{"formula": "GdSc2ZnN", "sg": "P4/mmm", "xc": "mBEEF", "mean density of states in a window of roughly ±0.2 eV centred on EF [states/eV per atom]": 0.661, "spin polarisation near the Fermi level [%]": -32.77, "largest on-site spin moment [Bohr magnetons]": 6.980}
{"formula": "RuCo3GeSi3", "sg": "R3", "case": "-1% biaxial strain in the (0001) plane", "xc": "PET-OMat-S (machine-learned potential)", "E_strain [meV atom⁻¹]": 2.614, "average in-plane normal stress (+ tensile, − compressive) [GPa]": -3.563}
{"formula": "ordered Sn₂PbS₀.₅Te₂.₅", "sg": "P3m1, #156", "xc": "LDA", "remark": "doubtful: the gap is so narrow that the bands may be crossed or inverted", "calculated Eg [eV]": 0.08}
{"formula": "C₆H₁₈BGaO", "sg": "P2₁/c, #14", "case": "under 0.5 GPa", "experiment": "C6H18BGaO (P21/c) at ambient pressure: volume 9.26 Å³/atom (190 K, diffraction)", "xc": "rVV10", "mean atomic volume [A^3/atom]": 8.1}